Calculated properties

Within DFT-HSE06, Hf substituting for Ca in scheelite-type CaMoO4 (I41/a) (1 in 4) is found to have a calculated widest gap near the Fermi level of 2.797 eV, a calculated gap between filled and empty levels of 1.369 eV and a net spin moment of the cell of 2 μB. As measured, undoped CaMoO4 (tetragonal scheelite, I41/a) has a band gap of 4.5 eV (single crystal, optical absorption). Within DFT-HSE06, $\mathrm{Er_{Ti}}$ (6-fold site) in TiO$_2$(B) (No. 12) (1 in 12) (remark: doubtful) is found to have a calculated widest gap near the Fermi level of 3.288 eV. Experiment gives TiO2 (TiO2 (B), C2/m) a band gap of 3.0 eV (n-type).